| Crystal | Symmetry | Case | experiment | Functional | Remark | Result |
|---|---|---|---|---|---|---|
| Ca2GeO4 | Fddd | B substituting for Ge, 1 in 4 | - | PBEsol | - | M_tot per cell 1 μB; largest on-site spin moment 0.179 μB |
| InGa4BAs6 | P-4m2 | neutral As vacancy (next to 2 B and 2 Ga), 24-atom cell, from the pure elements | - | HSE06 | doubtful: it includes the strain energy of another functional's geometry | E_form 3.49 eV |
| orthorhombic ScCoH3 (scandium cobalt hydride) | Cmcm | neutral H-site vacancy (4-fold site), vs. pure elements, 40 atoms/cell | - | PBEsol | - | E_form 0.87 eV |
| tetragonal Ni-Ga-Al compound Ni5Ga4Al | P4/mmm | - | - | vdW-DF2 | - | mean density of states in a window of roughly ±0.2 eV centred on EF 0.396 states/eV per atom |
| double perovskite Sr2LuNbO6 | - | neutral Sr-site vacancy, supercell of 40 atoms | - | DD-RSH-CAM | - | calculated widest band gap in the vicinity of the Fermi level 3.681 eV; calculated HOMO-LUMO energy gap ΔEHL 1.828 eV; M_tot per cell 2 μB; largest on-site spin moment 0.717 μB |
| triclinic Nb2O5 (niobium oxide) | P-1 | Sn-for-Nb substitution, 1 of 8 replaced | - | PBEsol | doubtful: it relaxed to a cell whose proportions differ from the given one's by over 8% | M_tot per cell 0.664 μB; largest on-site spin moment 0.075 μB |
| ScAu | - | (110) film, about 14 Å thick, with Mn for the outermost Sc | - | optB88-vdW | - | total magnetic moment per atom 0.71 μB/atom |
| tetragonal La-Ag-Cu compound La2AgCu | P4/mmm | (110)-oriented surface, 7.9 Å thick | - | WC | doubtful: it includes the strain energy of another functional's geometry | surface formation energy 0.91 J/m^2 |
| hexagonal Ca6NiAs2 (calcium nickel arsenide) | P-62m | (10-10)-oriented surface, 6.8 Å thick | - | r²SCAN | - | calculated band-gap energy 0.00 eV |
| bowieite (Rh2S3) | - | O-for-S substitution (site 1 of 2), 1 of 24 replaced | undoped Rh2S3 (Pbcn): band gap 0.8 eV (300 K, thermal activation) | HSE06 | - | calculated widest band gap in the vicinity of the Fermi level 1.044 eV; calculated HOMO-LUMO energy gap ΔEHL 1.044 eV |
| cubic Mn-Ga compound MnGa12 | Im-3 | Cu-for-Mn substitution, 1 of 4 replaced | - | r²SCAN | - | mean density of states in a window of roughly ±0.4 eV centred on EF 0.357 states/eV per atom; near-EF spin polarization -12.64 % |
| orthorhombic Pd-Al compound Pd5Al3 | Pbam | Sn-for-Pd substitution (next to 6 Al and 7 Pd), 1 of 20 replaced | - | r²SCAN | - | mean density of states in a window of roughly ±0.4 eV centred on EF 0.325 states/eV per atom |
| monoclinic MnGeSe4 | P2/m | - | - | rVV10 | - | total magnetic moment per atom 0.44 μB/atom |
| hexagonal Zr-In compound Zr3In | P6_3/mmc | - | - | MACE-MPA-0 (machine-learned potential) | - | elastic modulus C44 44.62 GPa; ν_VRH 0.336; polycrystalline P-wave velocity 4.507 km/s; polycrystalline transverse sound velocity 2.239 km/s; ΘD (elastic) 264.9 K |
| NiPtF6 | R-3 | neutral Cu interstitial, 32-atom cell, from the pure elements | - | BLYP | doubtful: it includes the strain energy of another functional's geometry | E_form 2.06 eV |
| monoclinic K4NiO4 (potassium nickel oxide) | C2/m | - | - | r²SCAN | - | total magnetic moment per atom 0.22 μB/atom |